Experimentally, unstrained SrTiO3 (Pm-3m) has a volume of 11.91 Å³/atom (diffraction).
Task: estimate the LDA result for cubic perovskite strontium titanate (-3% biaxial strain in the (111) plane).
Answer: volume per atom 11.0 Å3/atom

Q: What does PET-OMAD-S (machine-learned potential) give for AsSiSr (space group R3, no. 146)?
A: The volume per atom is 25.0 Å3/atom.

Task: estimate the rSCAN result for HO2Y (space group Pnma, no. 62).
Answer: volume per atom 11.9 Å3/atom

Task: estimate the PBE+D3(BJ) result for ordered AlTe0.5Se0.25S0.25 (space group P31m, no. 157).
Answer: volume per atom 26.5 Å3/atom

Task: estimate the MEAM (force field) result for gamma′-Ni3Al (space group Pm-3m) (+2.4% uniaxial strain along [001]).
Answer: volume per atom 11.5 Å3/atom

Task: estimate the GGA-PBE result for FeSi-type GeRu.
Answer: volume per atom 14.6 Å3/atom

Measurements on unstrained Si3N4 (P63/m) find a volume of 10.39 Å³/atom (200 K, diffraction).
Task: estimate the r²SCAN result for spinel silicon nitride (-1.5% biaxial strain in the (001) plane).
Answer: volume per atom 8.1 Å3/atom

Experimentally, CaTiO3 (Pnma) has a volume of 11.17 Å³/atom (diffraction).
Task: estimate the optB88-vdW result for cubic calcium titanate.
Answer: volume per atom 11.6 Å3/atom

Task: estimate the PET-OMAD-S (machine-learned potential) result for CdPbTe2 (space group P-4m2, no. 115).
Answer: volume per atom 40.1 Å3/atom

Q: What does r²SCAN give for CHf6N5 (space group C2/m, no. 12) (-1.6% uniaxial strain along [100])?
A: The volume per atom is 11.5 Å3/atom.

Q: What does PET-OMAD-S (machine-learned potential) give for NaAsF6 (space group Fm-3m)?
A: The volume per atom is 17.1 Å3/atom.

Q: What does SevenNet-l3i5 (machine-learned potential) give for HfO6Zr2 (space group P-3m1, no. 164)?
A: The volume per atom is 11.2 Å3/atom.

Task: estimate the r²SCAN result for Nb2O9Pb3Sn (space group Pm, no. 6).
Answer: volume per atom 15.6 Å3/atom

Q: What does LDA give for Sm2S3 (space group Pnma)?
A: The volume per atom is 21.0 Å3/atom.

Q: What does GGA-PBEsol give for MoS8Ta3 (space group Immm, no. 71) (at 20 GPa)?
A: The volume per atom is 17.1 Å3/atom.

Q: What does Stillinger-Weber (force field) give for Cd4Zn3Se7 (space group Imm2)?
A: The volume per atom is 25.5 Å3/atom.

Task: estimate the PET-OMat-S (machine-learned potential) result for HFeSe2 (space group Pnnm) (+0.8% biaxial strain in the (001) plane).
Answer: volume per atom 14.2 Å3/atom

Task: estimate the SevenNet-0 (machine-learned potential) result for ordered In0.8Al0.2P0.8As0.2 (space group Cm, no. 8).
Answer: volume per atom 25.7 Å3/atom

Q: What does PET-OMAD-S (machine-learned potential) give for ordered SnGe0.5Si1.5N4 (space group Pm, no. 6) (-0.5% biaxial strain in the (001) plane)?
A: The volume per atom is 12.5 Å3/atom.

Measurements on unstrained SiO2 (P6222) find a volume of 13.23 Å³/atom (diffraction).
Task: estimate the non-SCC DFTB (tight binding) result for high quartz (silica) (-0.8% biaxial strain in the (0001) plane).
Answer: volume per atom 12.9 Å3/atom

Task: estimate the GGA-PBE result for MoRe2Ta (space group P2/m, no. 10).
Answer: volume per atom 15.9 Å3/atom

In the lab, unstrained LaCuOS (P4/nmm) shows a volume of 17.00 Å³/atom (diffraction).
Q: What does PET-OMAD-S (machine-learned potential) give for lanthanum copper oxysulfide (LaCuOS) (space group P4/nmm, no. 129) (+2% biaxial strain in the (001) plane)?
A: The volume per atom is 16.6 Å3/atom.

Task: estimate the PET-OMat-S (machine-learned potential) result for Al2BiP (space group P3m1, no. 156).
Answer: volume per atom 26.6 Å3/atom

Q: What does r²SCAN give for BiLa4Sb3 (space group Pm-3m, no. 221) (-1.5% uniaxial strain along [001])?
A: The volume per atom is 35.3 Å3/atom.

As measured, HfO2 (P21/c) has a volume of 11.53 Å³/atom (diffraction).
Q: What does LDA give for hafnium oxide (HfO2) (space group P42/nmc, no. 137)?
A: The volume per atom is 10.6 Å3/atom.

Q: What does PBE+D3(BJ) give for ordered In0.75Ga0.25Te0.5Se0.5 (space group P3m1, no. 156)?
A: The volume per atom is 30.7 Å3/atom.

Q: What does r²SCAN give for Al5CuW2 (space group P4/mmm, no. 123) (+0.8% uniaxial strain along [100])?
A: The volume per atom is 14.5 Å3/atom.

Q: What does GGA-PBEsol give for Mo2N3W (space group P-3m1, no. 164) (+1% uniaxial strain along [0001])?
A: The volume per atom is 9.9 Å3/atom.

Q: What does GGA-PBE give for HfMoN2 (space group P-3m1, no. 164) (-3% biaxial strain in the (0001) plane)?
A: The volume per atom is 10.5 Å3/atom.

Task: estimate the GGA-PBE result for ordered Sn0.2Ge0.8Te (space group Cm, no. 8) (-1.2% biaxial strain in the (001) plane).
Answer: volume per atom 28.7 Å3/atom

Task: estimate the GGA-PBEsol result for LaLuSi2O7 (space group C2).
Answer: volume per atom 13.4 Å3/atom

Task: estimate the GGA-PBEsol result for ordered Rb0.5K0.5Au (space group Fm-3m, no. 225) (at 1 GPa).
Answer: volume per atom 29.4 Å3/atom